{"compound": "germanium diselenide (GeSe2)", "system": "neutral vacancy on the germanium sublattice in a sheet, 36-atom cell", "method": "GGA-PBE", "electron work function [eV]": 5.66}
{"compound": "cinnabar mercury telluride(10-10) surface", "system": "11.0 Å film", "measured": "HgTe (F-43m): electron affinity 5.5 eV", "method": "DFT-LDA", "E_vac − E_CBM [eV]": 4.34}
{"compound": "C54-titanium disilicide(100) surface", "system": "6.0 Å film", "method": "GGA-PBE", "surface formation energy [J/m^2]": 2.11}
{"compound": "InGaO3", "space_group": "R-3", "system": "neutral Ga interstitial, 40-atom cell", "measured": "undoped InGaO3 (β-Ga2O3 type, C2/m): band gap 3.3 eV (approximate)", "method": "GGA-PBEsol", "calculated max. energy gap near EF [eV]": 1.135, "calculated energy gap between occupied and unoccupied states [eV]": 0.000}
{"compound": "HgGeCl6", "system": "sheet", "method": "HSE06@PBE", "IP [eV]": 8.42}
{"compound": "As2Se3", "space_group": "R-3m", "system": "sheet, 2 layers", "method": "PBE+D3", "IP [eV]": 5.29}
{"compound": "Ga2InP3", "space_group": "P3m1", "system": "Ge substituting for Ga (site 1 of 2), 1 in 8", "method": "GGA-PBEsol", "remark": "doubtful", "substitutional energy [eV]": 1.36}
{"compound": "hexagonal Ni3CuSn2(11-20) surface", "space_group": "P-6m2", "system": "8.6 Å film", "method": "GGA-PBE", "surface formation energy [J/m^2]": 0.76}
{"compound": "HfSeTe", "space_group": "P3m1", "method": "DFT-LDA", "electronic density of states near the Fermi level (within about 0.2 eV) [states/eV per atom]": 0.235, "mean Fermi speed [10⁵ m/s]": 4.265}
{"compound": "orthorhombic ZrTiSi2(100) surface", "space_group": "Pmn2_1", "system": "5.6 Å film", "method": "GGA-PBEsol", "electron work function [eV]": 3.93}
{"compound": "rhombohedral InGaSe2", "space_group": "R3m", "system": "atomically thin sheet, 3 layers", "method": "PBEsol+D3(BJ)", "remark": "doubtful", "E_vac − E_CBM [eV]": 4.46}
{"compound": "Si2GeSn", "space_group": "P-4m2", "system": "Ga substituting for Sn, under +2% of biaxial strain in the (001) plane, 1 in 8", "method": "GGA-PBEsol", "substitutional energy [eV]": 0.07}
{"compound": "Mo", "space_group": "Im-3m", "method": "revPBE", "electronic density of states near the Fermi level (within about 0.2 eV) [states/eV per atom]": 0.622, "mean Fermi speed [10⁵ m/s]": 7.962}
{"compound": "rock-salt ScN", "space_group": "Fm-3m", "measured": "band gap 0.9 eV", "method": "r2SCANh", "calculated max. energy gap near EF [eV]": 0.935, "calculated energy gap between occupied and unoccupied states [eV]": 0.935}
{"compound": "cubic TiRuAgAl(110) surface", "space_group": "F-43m", "system": "6.6 Å film", "method": "GGA-PBEsol", "electron work function [eV]": 4.47}
{"compound": "Sb4S3Te3", "system": "neutral vacancy on the tellurium sublattice (6-fold site) in a sheet, 20-atom cell", "method": "r2SCAN+D3(BJ)", "E_vac − E_CBM [eV]": 4.55}
{"compound": "trigonal PdCo2", "space_group": "P-3m1", "method": "GGA-PBE", "volume per atom [Å³/atom]": 12.6}
{"compound": "monoclinic zirconia(001) surface", "space_group": "P2_1/c", "system": "5.3 Å film", "method": "HSE06 hybrid DFT", "remark": "doubtful: a label or description may not fit the structure that was computed", "IP [eV]": 8.09}
{"compound": "monoclinic WMoSe4", "space_group": "Cm", "measured": "WMoSe4 (alloy, P63/mmc): smallest direct gap 1.56 eV (optical absorption at room temperature)", "method": "PBE0@PBE", "calculated direct band gap [eV]": 2.449}
{"compound": "orthorhombic LaWB4", "space_group": "Cmmm", "method": "PET-MAD-S 1.6 (machine-learned potential)", "volume per atom [Å³/atom]": 11.4}
{"compound": "orthorhombic TiVSi2", "space_group": "Cmmm", "method": "PET-OMat-S (machine-learned potential)", "bulk modulus [GPa]": 145}
{"compound": "hexagonal TiMoN2(11-20) surface", "space_group": "P-6m2", "system": "4.3 Å film", "method": "PET-OMAD-S (machine-learned potential)", "surface formation energy [J/m^2]": 2.33}
{"compound": "orthorhombic InBAl2Sb4", "space_group": "Pmm2", "system": "neutral antimony-on-aluminum antisite, 32-atom cell", "method": "GGA-PBEsol", "electronic density of states near the Fermi level (within about 0.4 eV) [states/eV per atom]": 0.156}
{"compound": "orthorhombic Al4P3As", "space_group": "Amm2", "method": "GGA-PBE", "ΔHf [eV atom⁻¹]": -0.59}
{"compound": "GaAl2As3", "system": "(100) slab, about 10 Å thick ({110} on the underlying cubic axes)", "method": "GGA-PBE", "calculated band gap [eV]": 0.84}
{"compound": "trigonal CdSn2Te3", "space_group": "P-3m1", "system": "neutral tellurium-on-cadmium antisite, 24-atom cell", "method": "r2SCAN meta-GGA", "remark": "doubtful", "electronic density of states near the Fermi level (within about 0.4 eV) [states/eV per atom]": 0.311}
{"compound": "trigonal silver indium sulfide (AgInS2)", "space_group": "P3m1", "system": "(11-20) surface, 6.1 Å film", "method": "GGA-PBEsol", "surface formation energy [J/m^2]": 0.28}
{"compound": "cubic Li4Br3Cl", "space_group": "Pm-3m", "method": "PET-OMat-S+D3(BJ) (machine-learned potential)", "ΔE_mix vs. Fm-3m LiCl and Fm-3m LiBr [meV per atom]": 11.32}
{"compound": "trigonal Mn3Ni6InGa2", "space_group": "P-3m1", "method": "PET-OMat-S (machine-learned potential)", "volume per atom [Å³/atom]": 12.7}
{"compound": "trigonal CsKGeF6", "space_group": "P3m1", "method": "GGA-PBEsol", "remark": "doubtful: the cell and its end members may not have kept one structure", "ΔE_mix vs. P-3 K2GeF6 and P-3 Cs2GeF6 [meV per atom]": 9.667}
{"compound": "monoclinic CaMgC4", "space_group": "Cm", "method": "GGA-PBE", "static dielectric constant": 14.1}
{"compound": "monoclinic In4TeSeS2", "space_group": "Cm", "system": "atomically thin sheet, 3 layers", "method": "PBE+D3(BJ)", "cleavage energy [J/m^2]": 0.29}